{"compound": "KHg₂", "space_group": "Fmmm", "method": "DFT-r2SCAN", "net moment [μB/atom]": 0.00}
{"compound": "GeTa₃Se₆", "space_group": "P6₃22", "system": "no spin", "method": "DFT-r2SCAN", "density [g/cm³]": 8.19, "cohesive energy [eV/atom]": 5.04, "states at Fermi level [per eV per atom]": 0.31}
{"compound": "MnO2", "space_group": "Fd-3m", "method": "r2SCAN+U", "largest atomic moment [μB]": 2.70, "experiment": "MnO2 (P42/mnm): ordered moment = 2.34 μB (for Mn)"}
{"compound": "In₃SiH₃Te₃", "space_group": "Cm", "method": "DFT-r2SCAN", "density [g/cm³]": 4.27, "cohesive energy [eV/atom]": 2.76}
{"compound": "ScSiB", "space_group": "Imma", "method": "DFT-r2SCAN", "theoretical band gap [eV]": 0.00}
{"compound": "TlTiNbO₅", "space_group": "P2₁/m", "method": "r2SCAN+rVV10", "theoretical least direct gap [eV]": 2.90}
{"compound": "Li4Ni3GaGe2", "space_group": "R3m", "method": "DFT-r2SCAN", "energy of formation [eV/atom]": -0.35}
{"compound": "Ba₂InBSe₅", "space_group": "Pmc2₁", "method": "DFT-HSE06", "theoretical least direct gap [eV]": 2.29}